DFT results

CdZn2Ga2O6 (space group R3m) by SevenNet-0 (machine-learned potential) => K0 144 GPa
strontium nickel molybdate (space group Fm-3m), (001) biaxial strain, ε = -2% by PET-OMat-S (machine-learned potential) => V/N 12 A^3/atom [experiment: unstrained Sr2NiMoO6 (I4/m): volume 12.16 Å³/atom (diffraction)]
chromium thiophosphate (space group C2/m), treated as non-magnetic by DFT (r2SCAN) (remark: doubtful: it includes the strain energy of another functional's geometry) => energy difference ΔE relative to the ferromagnetically initialised solution 1904 meV per Cr atom
MnFe (space group P4/mmm) by MEAM (force field) => V/N 12 A^3/atom